KLiS (P4/nmm): theory against experiment

Lattice constant a
- calculated, PBEsol: 4.272 Å
- calculated, HSE06: 4.307 Å
- measured: 4.318 Å (anti-PbFCl)
- measured: 4.318 Å (X-ray diffraction)

Lattice constant c
- calculated, PBEsol: 6.911 Å
- calculated, HSE06: 6.968 Å
- measured: 6.962 Å (anti-PbFCl)